Simulation summary

According to r²SCAN, CoRh3Al4 (space group P4/mmm) has a shear modulus of elasticity of 119 GPa, a Young modulus of 300 GPa, a negative ratio of transverse to axial strain of 0.26, a crystallographic density Dx of 7.73 g/cm³, a bulk modulus of 206 GPa and a universal elastic anisotropy index of 0.06.
At the r²SCAN+rVV10 level, TaP2Se6 (space group R3) shows a shear modulus of elasticity of 16.8 GPa, a Young modulus of 39.4 GPa, a negative ratio of transverse to axial strain of 0.17, a crystallographic density Dx of 5.32 g/cm³, a bulk modulus of 18.5 GPa and a universal elastic anisotropy index of 1.5.
At the r²SCAN level, Ti3CuN (space group Pm-3m) shows a shear modulus of elasticity of 111 GPa, a Young modulus of 276 GPa, a negative ratio of transverse to axial strain of 0.25, a crystallographic density Dx of 5.49 g/cm³, a bulk modulus of 182 GPa and a universal elastic anisotropy index of 0.24.
At the r²SCAN level, CaRhCu4 (space group F-43m) shows a shear modulus of elasticity of 49.1 GPa, a Young modulus of 130 GPa, a negative ratio of transverse to axial strain of 0.32, a crystallographic density Dx of 7.81 g/cm³, a bulk modulus of 123 GPa and a universal elastic anisotropy index of 0.05.
At the r²SCAN level, Mg2Rh6C (space group Fm-3m) shows a shear modulus of elasticity of 94.5 GPa, a Young modulus of 246 GPa, a negative ratio of transverse to axial strain of 0.30, a crystallographic density Dx of 9.27 g/cm³, a bulk modulus of 210 GPa and a universal elastic anisotropy index of 0.28.
At the r²SCAN level, NiIr (space group C2/m) shows a shear modulus of elasticity of 112 GPa, a Young modulus of 295 GPa, a negative ratio of transverse to axial strain of 0.32, a crystallographic density Dx of 16.6 g/cm³, a bulk modulus of 270 GPa and a universal elastic anisotropy index of 0.58.
According to r²SCAN+U, cubic perovskite TlCoF3 has a shear modulus of elasticity of 35.2 GPa, a Young modulus of 92.9 GPa, a negative ratio of transverse to axial strain of 0.32, a crystallographic density Dx of 7.52 g/cm³, a bulk modulus of 85.3 GPa and a universal elastic anisotropy index of 0.02.
According to r²SCAN+rVV10, C10H10F2O4S2 (space group P-1) has a shear modulus of elasticity of 7.2 GPa, a Young modulus of 18.4 GPa, a negative ratio of transverse to axial strain of 0.27, a crystallographic density Dx of 1.79 g/cm³, a bulk modulus of 13.2 GPa and a universal elastic anisotropy index of 1.0.
At the r²SCAN level, Sr2Pd3Au (space group R-3m) shows a shear modulus of elasticity of 35.3 GPa, a Young modulus of 93.5 GPa, a negative ratio of transverse to axial strain of 0.33, a crystallographic density Dx of 9.19 g/cm³, a bulk modulus of 89.3 GPa and a universal elastic anisotropy index of 0.32.
At the r²SCAN+rVV10 level, Sr2AuP (space group Fm-3m) shows a shear modulus of elasticity of 31.1 GPa, a Young modulus of 77.7 GPa, a negative ratio of transverse to axial strain of 0.25, a crystallographic density Dx of 6.43 g/cm³, a bulk modulus of 51.7 GPa and a universal elastic anisotropy index of 0.61.
At the r²SCAN+rVV10 level, C10H18N8NiO2 (space group P-1) shows a shear modulus of elasticity of 6.9 GPa, a Young modulus of 17.8 GPa, a negative ratio of transverse to axial strain of 0.30, a crystallographic density Dx of 1.75 g/cm³, a bulk modulus of 12.8 GPa and a universal elastic anisotropy index of 17.
According to r²SCAN, Ag2MnAlS4 (space group I-4) has a shear modulus of elasticity of 13.6 GPa, a Young modulus of 38.2 GPa, a negative ratio of transverse to axial strain of 0.40, a crystallographic density Dx of 4.11 g/cm³, a bulk modulus of 65.9 GPa and a universal elastic anisotropy index of 1.1.
At the r²SCAN level, LaNi2B (space group P6222) shows a shear modulus of elasticity of 37.5 GPa, a Young modulus of 102 GPa, a negative ratio of transverse to axial strain of 0.37, a crystallographic density Dx of 7.70 g/cm³, a bulk modulus of 125 GPa and a universal elastic anisotropy index of 0.35.
According to r²SCAN+U, FeSiP3O11 (space group R-3c) has a shear modulus of elasticity of 39.6 GPa, a Young modulus of 95.2 GPa, a negative ratio of transverse to axial strain of 0.20, a crystallographic density Dx of 2.99 g/cm³, a bulk modulus of 50.7 GPa and a universal elastic anisotropy index of 0.85.
According to r²SCAN+rVV10, RhOF (space group Pmmn) has a shear modulus of elasticity of 57.2 GPa, a Young modulus of 142 GPa, a negative ratio of transverse to axial strain of 0.24, a crystallographic density Dx of 6.71 g/cm³, a bulk modulus of 68.2 GPa and a universal elastic anisotropy index of 4.1.
At the r²SCAN+rVV10 level, SrCaTe2 (space group P63/mmc) shows a shear modulus of elasticity of 22.8 GPa, a Young modulus of 57.2 GPa, a negative ratio of transverse to axial strain of 0.25, a crystallographic density Dx of 4.60 g/cm³, a bulk modulus of 38.2 GPa and a universal elastic anisotropy index of 0.07.
According to r²SCAN, Sc3Ir4Ga (space group Pmmm) has a shear modulus of elasticity of 84.4 GPa, a Young modulus of 221 GPa, a negative ratio of transverse to axial strain of 0.31, a crystallographic density Dx of 12.8 g/cm³, a bulk modulus of 193 GPa and a universal elastic anisotropy index of 0.30.
According to r²SCAN, omega-Zr (space group P6/mmm) has a shear modulus of elasticity of 49.3 GPa, a Young modulus of 127 GPa, a negative ratio of transverse to axial strain of 0.28, a crystallographic density Dx of 6.55 g/cm³, a bulk modulus of 97.3 GPa and a universal elastic anisotropy index of 0.31. In experiments on Zr (P6/mmm), the shear modulus is 45.1 GPa (ultrasonic interferometry at 6.9-10.9 GPa), the Young's modulus is 118.3 GPa (ultrasonic velocities), the Poisson's ratio is 0.311 (ultrasonic velocities), the density is 6.59 g/cm³ (ω) and the bulk modulus is 104 GPa (ultrasonic interferometry at 6.9-10.9 GPa).
At the r²SCAN level, La2Co2O3Se2 (space group I4/mmm) shows a shear modulus of elasticity of 44.7 GPa, a Young modulus of 115 GPa, a negative ratio of transverse to axial strain of 0.29, a crystallographic density Dx of 6.53 g/cm³, a bulk modulus of 81.9 GPa and a universal elastic anisotropy index of 0.63.
At the r²SCAN level, RhSF (space group P21/c) shows a shear modulus of elasticity of 41.5 GPa, a Young modulus of 112 GPa, a negative ratio of transverse to axial strain of 0.35, a crystallographic density Dx of 5.90 g/cm³, a bulk modulus of 117 GPa and a universal elastic anisotropy index of 1.1.
According to r²SCAN, HfNb4Ir5 (space group P4/mmm) has a shear modulus of elasticity of 100 GPa, a Young modulus of 267 GPa, a negative ratio of transverse to axial strain of 0.33, a crystallographic density Dx of 15.6 g/cm³, a bulk modulus of 263 GPa and a universal elastic anisotropy index of 0.62.
According to r²SCAN+rVV10, PdTe2 (space group Cmc21) has a shear modulus of elasticity of 14.0 GPa, a Young modulus of 38.4 GPa, a negative ratio of transverse to axial strain of 0.37, a crystallographic density Dx of 7.81 g/cm³, a bulk modulus of 45.7 GPa and a universal elastic anisotropy index of 3.4. In experiments on PdTe2 (CdI2 type, P-3m1), the density is 8.29 g/cm³ (polycrystal). In experiments on PdTe2 (trigonal layered CdI2-type, P-3m1), the bulk modulus is 62.9 GPa (powder, 300 K, high-pressure XRD).
According to r²SCAN, SrCoIrSi2 (space group I-4m2) has a shear modulus of elasticity of 75.7 GPa, a Young modulus of 178 GPa, a negative ratio of transverse to axial strain of 0.18, a crystallographic density Dx of 7.59 g/cm³, a bulk modulus of 78.1 GPa and a universal elastic anisotropy index of 1.3.
According to r²SCAN, Ir2HfSi (space group Cmcm) has a shear modulus of elasticity of 100 GPa, a Young modulus of 265 GPa, a negative ratio of transverse to axial strain of 0.33, a crystallographic density Dx of 16 g/cm³, a bulk modulus of 253 GPa and a universal elastic anisotropy index of 1.0.